DFT results

Crystal	Space group	Case	Theory	Remark	Result	lab value
Sc$_{2}$BN$_{3}$	P-3m1	-	PBEsol	-	volume per atom 9.2 Å³ per atom	-
SbSeI	Pnma	+0.5% uniaxial strain along [100]	PBEsol+D3(BJ)	doubtful: it includes the strain energy of another functional's geometry	strain energy per atom 1.028 meV per atom	-
Hf$_{2}$Ta$_{3}$Nb$_{2}$C$_{7}$	I4mm	(001) in-plane biaxial strain of +2%	MACE-MPA-0 (machine-learned potential)	-	volume per atom 12.0 Å³ per atom	-
HfCo3B4	P63/m	-	PBE	-	formation energy -0.48 eV per atom	-
Al$_{2}$PAs	P2$_{1}$3	-	PBEsol	doubtful: it includes the strain energy of another functional's geometry	formation energy -0.36 eV per atom	-
zinc sulphide	P3m1	uniaxial strain ε = -3.6% along [0001]	RPBE	-	electron effective mass 0.20 mₑ	unstrained ZnS (phase not stated): electron mass = 0.28 m_e (at Γ)
B1 aluminum nitride	-	(110) in-plane biaxial strain of -3%	GW (G₀W₀@PBE)	-	calculated bandgap energy 5.57 eV	unstrained AlN (P63mc): band gap = 5.9 eV
InLiO	P4/mmm	(110) in-plane biaxial strain of +1.5%	rSCAN	-	electronic density of states near the Fermi level (within about 0.2 eV) 0.128 states/eV per atom; strain energy per atom 2.265 meV per atom; mean biaxial stress (tension positive) 2.012 GPa	-
4H-silicon carbide	-	uniaxial strain ε = +1.6% along [1-100]	PBEsol	without LO-TO splitting	highest optical phonon frequency at Γ 902 cm^-1	unstrained SiC (3-layer polytype, F-43m): highest zone-centre phonon = 795 cm⁻¹ (Raman)
tin dioxide	C2/m	-	LDA	-	volume per atom 14.0 Å³ per atom	SnO2 (P42/mnm): volume = 11.92 Å³/atom (diffraction)
Ba$_{4}$Ti$_{2}$PtO$_{10}$	Cmce	+3% [010] uniaxial strain, lateral dimensions fixed	HSE06	-	calculated minimum vertical band gap 3.694 eV	-
PdAu$_{4}$Cu$_{3}$Sn$_{4}$	C2/m	+1.6% [010] uniaxial strain, lateral dimensions fixed	WC	-	electronic density of states near the Fermi level (within about 0.4 eV) 0.359 states/eV per atom	-
ZrSiC$_{2}$	R3m	-	PET-MAD-S 1.6 (machine-learned potential)	-	volume per atom 13.4 Å³ per atom	-
Si$_{4}$C$_{3}$Ge	R3m	-	WC	-	electronic density of states near the Fermi level (within about 0.2 eV) 0.246 states/eV per atom	-
Fe$_{3}$Pt$_{2}$Ni$_{3}$	Pmmm	applied [100]–[010] shear of +4.5%	r2SCAN	-	net spin moment 1.55 μB per atom	-
BaPbSn$_{2}$O$_{6}$	P4/mmm	-	PBE+U	-	calculated bandgap energy 0.97 eV	-
W$_{2}$MoN$_{3}$	Imm2	(001) in-plane biaxial strain of +1.2%	SevenNet-0 (machine-learned potential)	-	strain energy per atom 4.818 meV per atom; mean biaxial stress (tension positive) 6.090 GPa	-
Mg3SSeTe	P3m1	pressurized to 0.5 GPa	PBE	-	electron effective mass 0.21 mₑ	-
Al$_{3}$NO$_{3}$	R-3m	uniaxial strain ε = +1% along [0001]	PBEsol	without LO-TO splitting	highest optical phonon frequency at Γ 845 cm^-1	-
C15 TaCo2	Fd-3m	-	r2SCAN	doubtful: it includes the strain energy of another functional's geometry	formation energy -0.11 eV per atom	-
ZnSnCTe	I2$_{1}$2$_{1}$2$_{1}$	(001) in-plane biaxial strain of -1%	PET-OMat-S (machine-learned potential)	-	volume per atom 22.2 Å³ per atom	-
HfZr$_{2}$Ti$_{2}$N$_{5}$	I4/mmm	(110) in-plane biaxial strain of +2.4%	PBE	-	out-of-plane strain ε$_{⊥}$ for the (110) orientation -0.951 %	-
Fe$_{7}$Co	Im-3m	-	PBEsol	-	cell parameter a 5.587 Å; volumetric mass density 8.565 g/cm³; mean nearest-neighbour distance 2.419 Å	-
TaNb$_{2}$C$_{3}$	Immm	(001) in-plane biaxial strain of +1%	PET-OMAD-S (machine-learned potential)	-	lowest ω$_{opt}$(Γ) (< 0 if imaginary) 103.0 cm^-1	-
Hf4Al2CN	P-3m1	+1.5% biaxial strain in the (0001) plane	r2SCAN	-	calculated bandgap energy 0.00 eV	-
Pb2TiHfO6	Amm2	-	MACE-MPA-0+D3(BJ) (machine-learned potential)	-	volume per atom 13.6 Å³ per atom	-
Cr$_{2}$HfAlN$_{4}$	P2/m	-	PBE	-	volumetric mass density 7.891 g/cm³; mean nearest-neighbour distance 2.101 Å; cell parameter a 5.118 Å; unit-cell parameter b 3.041 Å; cell parameter along the c axis 5.266 Å; cell angle beta (conventional cell) 110.2 °	-
Co$_{2}$GeSi	P2$_{1}$/c	-	PBE	-	calculated bandgap energy 0.00 eV	-
BaSrFeBiO$_{6}$	F-43m	at 2 gigapascals	HSE06	not the ground state	calculated bandgap energy 0.00 eV	-
MoCu	P4/mmm	-	r2SCAN	without LO-TO splitting	highest optical phonon frequency at Γ 254 cm^-1	-
Ta$_{6}$C$_{2}$N	P312	(0001) in-plane biaxial strain of +0.75%	r2SCAN	-	calculated bandgap energy 0.00 eV	-
PtIr3GeSi3	Pm	-	LDA	-	electronic density of states near the Fermi level (within about 0.2 eV) 0.242 states/eV per atom	-